DFT results

Cu2ZrSc2Si3 [No. 63] by DFT (PBE) => calculated electronic band gap 0.00 eV
AlLiO2 [No. 186] by DD-r2SCANH => calculated electronic band gap 10.69 eV
BeZnSi2O6 [No. 21] by HSE06 hybrid DFT => calculated electronic band gap 6.04 eV
AuRb3CsCl3 [No. 221] by HSE06 hybrid DFT => calculated electronic band gap 4.08 eV
ZrLi2P2 [No. 164] by DFT (PBE) => calculated electronic band gap 0.00 eV
Lu2HgS2F4 [P-3m1] by HSE06 hybrid DFT => calculated electronic band gap 2.63 eV
Li5GeN3 [No. 44] by evGW0 => calculated electronic band gap 3.64 eV
AgAuI4 [P21/c] by HSE06+D3 => calculated electronic band gap 0.60 eV
ZrLa2CaO6 [No. 146] by r2SCAN meta-GGA => calculated electronic band gap 4.96 eV
CuKTe [No. 194] by HSE06 hybrid DFT => calculated electronic band gap 1.58 eV
Rb2AgBiI6 [Fm-3m] by HSE06 hybrid DFT => calculated electronic band gap 1.46 eV
Bi2Ge5As2Te11 [No. 160] by HSE06 hybrid DFT => calculated electronic band gap 0.41 eV
GeAs [No. 160] by r2SCAN+D4 => calculated electronic band gap 0.00 eV; vs expt.: GeAs (monoclinic layered, C2/m): band gap = 0.8 eV (single crystal, 77 K, scanning tunnelling spectroscopy)
WB2PS3 [No. 164] by HSE06 hybrid DFT => calculated electronic band gap 0.96 eV
CsCl-type BaS by HSE06 hybrid DFT => calculated electronic band gap 2.46 eV; vs expt.: BaS (Fm-3m): band gap = 4.0 eV
In2Co4NbTa [No. 166] by r2SCAN meta-GGA => calculated electronic band gap 0.00 eV